Crystal	Space group	measured	Theory	Result
Tl2HgSnS4	I-42m	-	a fit to the RPA's screening (on r2SCAN's bands)	inverse range of the screening 1.23 Å⁻¹
MnCoNiGe	F-43m	MnCoNiGe (alloy, Fm-3m): saturation moment per atom 1.025 μB (5 K, magnetisation isotherm to 50 kOe)	DFT (PBEsol)	largest atomic moment 3.10 μB; magnetisation 1.16 T; size of the spin polarisation at Fermi level 49 %; lead of parallel spins over the best other order 8 meV per magnetic atom